Calculated properties

Compound  Symmetry  Case  Functional  Remark  Result  observed
Ga2B3N3As2  #8  germanium atom occupying an arsenic lattice site (Ge_As) (3-fold site), with 16.7% germanium  r2SCAN meta-GGA  -  lattice constant a 10.53 Å; lattice constant b 3.026 Å; lattice constant c 7.754 Å; mean distance from the doped site to its 3 nearest neighbours 2.026 Å; change in volume per atom -0.244 %  -
Sc4Rh7Ge6  #229  -  r2SCAN meta-GGA  -  lattice constant a 8.122 Å  a = 8.126 Å (U4Re7Si6 type)
lithium bismuthate  #161  hafnium atom occupying a bismuth lattice site (Hf_Bi), sublattice concentration 1/8  r2SCAN meta-GGA  -  lattice constant a 5.300 Å; lattice constant c 14.25 Å; mean distance from the doped site to its 6 nearest neighbours 2.077 Å; change in volume per atom -0.317 %  -
InAl5As2Sb4  #156  silicon atom occupying an aluminum lattice site (Si_Al) (site 3 of 5), sublattice concentration 1/20  r2SCAN meta-GGA  -  lattice constant a 4.308 Å; lattice constant c 20.98 Å; mean distance from the doped site to its 4 nearest neighbours 2.527 Å; change in volume per atom 0.062 %  -
La3Au3Bi4  #220  cadmium atom occupying a gold lattice site (Cd_Au), sublattice concentration 1/12  r2SCAN meta-GGA  -  lattice constant a 10.42 Å; mean distance from the doped site to its 8 nearest neighbours 3.123 Å; change in volume per atom 0.799 %  -
SnSb2Te4  #166  phosphorus atom occupying an antimony lattice site (P_Sb), sublattice concentration 1/8  r2SCAN+rVV10  -  lattice constant a 4.307 Å; lattice constant c 42.06 Å; mean distance from the doped site to its 6 nearest neighbours 2.970 Å; change in volume per atom -1.225 %  -
cinnabar-type mercury telluride  -  platinum atom occupying a mercury lattice site (Pt_Hg), sublattice concentration 1/12  r2SCAN meta-GGA  -  lattice constant a 4.565 Å; lattice constant c 10.42 Å; mean distance from the doped site to its 2 nearest neighbours 2.629 Å; change in volume per atom -4.261 %  -
RbO8  C2/m  -  DFT (PBEsol)  -  lattice constant a 9.439 Å; lattice constant b 5.401 Å; lattice constant c 6.582 Å  -
ordered Mg0.5Zn0.5Se  #31  -  HSE06 hybrid DFT  -  lattice constant a 4.113 Å; lattice constant b 8.261 Å; lattice constant c 5.825 Å; density 4.155 g/cm³; mean distance to the nearest neighbour 2.494 Å; shortest distance between two atoms 2.472 Å  -
TiNiZnIn  #216  -  r2SCAN meta-GGA  -  lattice constant a 6.222 Å  -
RbLiTe  #129  cesium atom occupying a rubidium lattice site (Cs_Rb), sublattice concentration 1/16  r2SCAN meta-GGA  -  lattice constant a 4.966 Å; lattice constant c 7.981 Å; mean distance from the doped site to its 14 nearest neighbours 3.961 Å; change in volume per atom 0.672 %  -
TiMnCu4Ga2  #123  tungsten atom occupying a titanium lattice site (W_Ti), sublattice concentration 1/4  DFT (PBEsol)  -  lattice constant a 4.196 Å; lattice constant c 5.834 Å; mean distance from the doped site to its 14 nearest neighbours 2.740 Å; change in volume per atom 0.072 %  -
B2 ScAl  Pm-3m  -  r2SCAN meta-GGA  -  lattice constant a 3.372 Å; density 3.115 g/cm³; mean distance to the nearest neighbour 2.920 Å; mean distance from Sc to its 8 nearest neighbours 2.920 Å  a = 3.45 Å (CsCl type, 298 K)
ordered BaS0.2Se0.8  #71  -  r2SCAN meta-GGA  -  lattice constant a 4.666 Å; lattice constant b 6.607 Å; lattice constant c 23.35 Å  -
Ti4CoRu5Ir2Al4  I4mm  far pair  r2SCAN meta-GGA  -  lattice constant a 6.035 Å; lattice constant c 24.07 Å; shortest distance between the two Co atoms 5.216 Å  -
BaSrTiS4  #11  -  r2SCAN meta-GGA  -  lattice constant a 6.868 Å; lattice constant b 6.783 Å; lattice constant c 8.668 Å  -
TaWMo2Se8  #8  antimony atom occupying a molybdenum lattice site (Sb_Mo) (site 1 of 2), sublattice concentration 1/4  r2SCAN+D3(BJ)  -  lattice constant a 26.18 Å; lattice constant b 3.429 Å; lattice constant c 5.954 Å; mean distance from the doped site to its 6 nearest neighbours 2.684 Å; change in volume per atom 4.147 %  -
Sc2CoAl4Ge2  #139  -  r2SCAN meta-GGA  -  lattice constant a 4.013 Å; lattice constant c 18.77 Å; density 4.416 g/cm³; mean distance to the nearest neighbour 2.546 Å; shortest distance between two atoms 2.382 Å  -
NbMoSe3Te  P-3m1  As substituting for Se (site 3 of 3), 1 in 18  r2SCAN+rVV10  -  lattice constant a 3.441 Å; lattice constant c 26.46 Å; mean distance from the doped site to its 3 nearest neighbours 2.551 Å; change in volume per atom -0.360 %  -
YScAgCu  #216  -  r2SCAN meta-GGA  -  lattice constant a 6.894 Å; density 6.188 g/cm³; mean distance to the nearest neighbour 2.985 Å; shortest distance between two atoms 2.985 Å  -
TaVPt6  #123  -  r2SCAN meta-GGA  -  lattice constant a 3.948 Å; lattice constant c 7.866 Å  -
Sb2SSeTe  -  germanium atom occupying an antimony lattice site (Ge_Sb) (site 4 of 6) in a sheet, sublattice concentration 1/18  r2SCAN meta-GGA  doubtful: the cells may differ in a second way, such as a distortion that only some of them made, so their differences needn't come from the stated change  lattice constant a 4.059 Å; lattice constant b 21.31 Å; height between the outermost atoms 7.550 Å; mean distance from the doped site to its 6 nearest neighbours 3.032 Å; change in area per atom 0.188 %  -
SrCo2Ga3  #63  -  r2SCAN meta-GGA  -  lattice constant a 10.12 Å; lattice constant b 7.612 Å; lattice constant c 5.229 Å  -
VMnAl2  -  (110) film, about 12 Å thick  DFT (PBEsol)  -  lattice constant a 4.146 Å; lattice constant b 5.863 Å; mean distance to the nearest neighbour 2.475 Å; height between the outermost atoms 10.98 Å  -
In2Al4P3As3  #156  gallium atom occupying an indium lattice site (Ga_In) (next to 3 As and 1 P), sublattice concentration 1/8  r2SCAN meta-GGA  -  lattice constant a 4.019 Å; lattice constant c 19.87 Å; mean distance from the doped site to its 4 nearest neighbours 2.419 Å; change in volume per atom -0.961 %  -
Cu2SiTe3  #9  -  r2SCAN meta-GGA  -  lattice constant a 7.227 Å; lattice constant b 12.60 Å; lattice constant c 7.245 Å  -
zinc-blende cadmium sulfide  -  iodine atom occupying a sulfur lattice site (I_S), with 6.25% iodine  r2SCAN meta-GGA  -  lattice constant a 5.947 Å; mean distance from the doped site to its 4 nearest neighbours 3.004 Å; change in volume per atom 3.571 %  -
Ge2Si  P21  -  HSE06 hybrid DFT  -  lattice constant a 5.820 Å; lattice constant b 6.987 Å; lattice constant c 5.832 Å; density 4.855 g/cm³; mean distance to the nearest neighbour 2.405 Å; β of the conventional cell 90.29 °  -
tetragonal strontium titanate  -  copper atom occupying a titanium lattice site (Cu_Ti), sublattice concentration 1/8  r2SCAN meta-GGA  -  lattice constant a 5.516 Å; lattice constant c 7.786 Å; mean distance from the doped site to its 6 nearest neighbours 1.945 Å; change in volume per atom -0.612 %  -
ferroelectric LiNbO3  R3c  As substituting for O, 1 in 24  r2SCAN meta-GGA  -  lattice constant a 5.220 Å; lattice constant c 14.03 Å; change in volume per atom 4.676 %  -
titanium trisulfide  #11  -  r2SCAN+D3(BJ)  -  lattice constant a 4.976 Å; lattice constant b 3.398 Å; lattice constant c 8.764 Å  a = 4.948, b = 3.379, c = 8.748 Å (single crystal, single-crystal X-ray diffraction, on the paper's own axes)
Sn3Sb4  #12  gallium atom occupying a tin lattice site (Ga_Sn) (site 1 of 3), sublattice concentration 1/18  DFT (PBEsol)  -  lattice constant a 7.462 Å; lattice constant b 4.301 Å; lattice constant c 25.03 Å; mean distance from the doped site to its 6 nearest neighbours 2.967 Å; change in volume per atom -0.748 %  -